HSE06 gives monoclinic Hf3Ca2O8 (C2/m) a net moment of 0.00 μB/atom.
HSE06, as a correction to r2SCAN+rVV10 gives a (110)-oriented B3 MgTe surface an ionisation energy by HSE06 of 6.34 eV and an electron affinity by HSE06 of 2.85 eV.
r2SCAN+rVV10 predicts that monoclinic SnSc5Te5 (C2/m) has a density of 5.44 g/cm³, an energy above competing phases of 20 meV/atom, a cohesive energy of 4.64 eV/atom and a states at Fermi level of 0.27 per eV per atom.
As measured, BeLiAs (P4/nmm) has a volume of 14.57 Å³/atom (diffraction). r2SCAN gives tetragonal BeLiAs (P4/nmm) a volume of 14.5 Å³/atom.
PBEsol gives a (100)-oriented tetragonal Nb3Ge2 surface (P4/mbm) a surface energy of 2.06 J/m2.
r2SCANh gives monoclinic Zn8Si8BiSb3As12 (C2) a net moment of 0.00 μB/atom.
r2SCAN predicts that a (01-18)-oriented rhombohedral Al2Ti5CN2 surface (R-3m) has a surface energy of 2.08 J/m2.
r2SCAN predicts that a neutral missing Sr atom in rhombohedral Au2Sr3 (R-3) (strontium chemical potential at its upper limit) has a defect formation energy of 0.72 eV.